Calculated properties

| Formula | Symmetry | Case | Method | Result | observed |
|---|---|---|---|---|---|
| CsCl-type CsAu | Pm-3m, no. 221 | -2.4% uniaxial strain along [001] | GGA-PBE | mass density 6.640 g/cm^3; average distance from each atom to its closest neighbor 3.771 Å; minimum first-shell coordination distance d_min of Au 3.771 Å; first-shell Au bond distance (max.) 3.771 Å; avg. transverse strain εT 0.583 % | unstrained CsAu (CsCl type, Pm-3m): density 7.065 g/cm³ |
| Y2CuO4 | I4/mmm, no. 139 | - | GGA-PBEsol | mass density 5.998 g/cm^3; average distance from each atom to its closest neighbor 2.092 Å; unit-cell edge length a 3.826 Å; c 11.55 Å; mean distance d_avg of the 4 nearest atoms from the Cu site 1.913 Å | a = 3.86, c = 11.72 Å (powder, X-ray diffraction) |
| SrPbZrSnO6 | Pm, no. 6 | - | GGA-PBE | mass density 6.891 g/cm^3; average distance from each atom to its closest neighbor 2.168 Å; unit-cell edge length a 4.206 Å; b-axis lattice constant 4.155 Å; c 8.283 Å; angle between the a and c axes of the conventional cell 90.17 ° | - |
| SrBaMn2O5 | Pmmm, no. 47 | - | GGA-PBEsol | mass density 5.982 g/cm^3; average distance from each atom to its closest neighbor 2.085 Å; unit-cell edge length a 3.812 Å; b-axis lattice constant 5.474 Å; c 5.518 Å; mean distance d_avg of the 10 nearest atoms from the Ba site 2.757 Å | - |
| HfNi6Al | P4/mmm, no. 123 | - | GGA-PBE | mass density 9.535 g/cm^3; average distance from each atom to its closest neighbor 2.529 Å; unit-cell edge length a 3.680 Å; c 7.170 Å; mean distance d_avg of the 12 nearest atoms from the Hf site 2.624 Å | - |
| Pb2STe | Pm, no. 6 | - | GGA-PBE | mass density 7.180 g/cm^3; average distance from each atom to its closest neighbor 2.912 Å; unit-cell edge length a 4.617 Å; b-axis lattice constant 4.432 Å; c 6.492 Å; angle between the a and c axes of the conventional cell 91.65 ° | - |
| L21 Rh2CuSn | - | +3.6% biaxial strain in the (001) plane | GGA-PBE | mass density 10.43 g/cm^3; average distance from each atom to its closest neighbor 2.721 Å; minimum first-shell coordination distance d_min of Rh 2.721 Å; first-shell Rh bond distance (max.) 2.721 Å; out-of-plane strain normal to (001) -4.204 % | - |
| BeGeAs2 | R3m, no. 160 | - | GGA-PBEsol | mass density 4.905 g/cm^3; average distance from each atom to its closest neighbor 2.293 Å; unit-cell edge length a 3.819 Å; c 18.61 Å; mean distance d_avg of the 4 nearest atoms from the Ge site 2.447 Å | - |
| ZrSiO4 | I-4m2, no. 119 | - | GGA-PBEsol | mass density 4.447 g/cm^3; average distance from each atom to its closest neighbor 1.832 Å; unit-cell edge length a 3.718 Å; c 9.904 Å; mean distance d_avg of the 6 nearest atoms from the Si site 1.835 Å | ZrSiO4 (α, I41/amd): density 4.7 g/cm³ |
| Bi2SbSe3 | P3m1, no. 156 | - | PBE+D3(BJ) | mass density 7.590 g/cm^3; average distance from each atom to its closest neighbor 2.906 Å; unit-cell edge length a 4.174 Å; c 22.52 Å; average Se-site bond length (first coordination sphere) 2.999 Å | - |
| MgCu2S2Se | P3m1 | - | GGA-PBEsol | mass density 4.138 g/cm^3; average distance from each atom to its closest neighbor 2.281 Å; unit-cell edge length a 3.803 Å; c 9.437 Å; mean distance d_avg of the 4 nearest atoms from the Cu site 2.296 Å | - |
| CdNiPCl | I-4m2 | - | GGA-PBE | mass density 4.959 g/cm^3; average distance from each atom to its closest neighbor 2.481 Å; unit-cell edge length a 4.885 Å; c 13.33 Å; mean distance d_avg of the 5 nearest atoms from the Cd site 2.566 Å | - |
| TaNbO5 | Cm, no. 8 | - | GGA-PBEsol | mass density 6.068 g/cm^3; average distance from each atom to its closest neighbor 1.878 Å | - |
| L12 VIr3 | - | - | GGA-PBEsol | mass density 19.08 g/cm^3; average distance from each atom to its closest neighbor 2.683 Å; unit-cell edge length a 3.794 Å; mean distance d_avg of the 12 nearest atoms from the V site 2.683 Å | a = 3.812 Å (diffraction) |
| rock-salt ZrN | Fm-3m, no. 225 | +3% biaxial strain in the (001) plane | GGA-PBE | mass density 6.872 g/cm^3; average distance from each atom to its closest neighbor 2.269 Å; minimum first-shell coordination distance d_min of Zr 2.269 Å; first-shell Zr bond distance (max.) 2.367 Å; out-of-plane strain normal to (001) -1.258 % | unstrained ZrN (Fm-3m): density 7.32 g/cm³ (theoretical density) |
| Fe2SeTe | P-3m1, no. 164 | - | GGA-PBE | mass density 7.556 g/cm^3; average distance from each atom to its closest neighbor 2.556 Å; unit-cell edge length a 3.997 Å; c 10.11 Å; average Fe-site bond length (first coordination sphere) 2.603 Å | - |
| Nb | Im-3m, no. 229 | - | r²SCAN | mass density 8.573 g/cm^3; average distance from each atom to its closest neighbor 2.859 Å; unit-cell edge length a 3.302 Å; mean distance d_avg of the 8 nearest atoms from the Nb site 2.859 Å | density 8.57 g/cm³ (at STP), a = 3.294 Å (bcc, 293 K, X-ray diffraction) |
| YScIn2N4 | C2, no. 5 | - | GGA-PBE | mass density 6.629 g/cm^3; average distance from each atom to its closest neighbor 2.318 Å; unit-cell edge length a 6.663 Å; b-axis lattice constant 13.29 Å; c 5.788 Å; angle between the a and c axes of the conventional cell 124.9 ° | - |
| KLuSn2O6 | P4/mmm, no. 123 | - | GGA-PBEsol | mass density 7.053 g/cm^3; average distance from each atom to its closest neighbor 2.160 Å; unit-cell edge length a 3.995 Å; c 8.076 Å; mean distance d_avg of the 12 nearest atoms from the Lu site 2.664 Å | - |
| ScAlN2 | P4/mmm, no. 123 | - | GGA-PBEsol | mass density 4.171 g/cm^3; average distance from each atom to its closest neighbor 2.147 Å; unit-cell edge length a 3.037 Å; c 4.315 Å; mean distance d_avg of the 6 nearest atoms from the Al site 2.151 Å | - |
| NaCl-type SnS | - | - | GGA-PBE | mass density 5.038 g/cm^3; average distance from each atom to its closest neighbor 2.918 Å; unit-cell edge length a 5.836 Å; mean distance d_avg of the 6 nearest atoms from the S site 2.918 Å | a = 5.8 Å (diffraction); SnS (orthorhombic, Pnma): density 5.08 g/cm³ |
| Al7GaAs8 | Pm, no. 6 | - | DFT-LDA | mass density 3.967 g/cm^3; average distance from each atom to its closest neighbor 2.441 Å; unit-cell edge length a 6.909 Å; b-axis lattice constant 3.990 Å; c 13.23 Å; angle between the a and c axes of the conventional cell 100.0 ° | - |
| NbSi7C8 | P3m1 | - | GGA-PBEsol | mass density 3.710 g/cm^3; average distance from each atom to its closest neighbor 1.901 Å; unit-cell edge length a 3.103 Å; c 20.69 Å; mean distance d_avg of the 4 nearest atoms from the Nb site 2.063 Å | - |
| MnSO4 | Cmcm | spins alternating (001) planes | r²SCAN | mass density 3.486 g/cm^3; average distance from each atom to its closest neighbor 1.577 Å | MnSO4 (α, Cmcm): density 3.46 g/cm³ (X-ray density, from lattice constants) |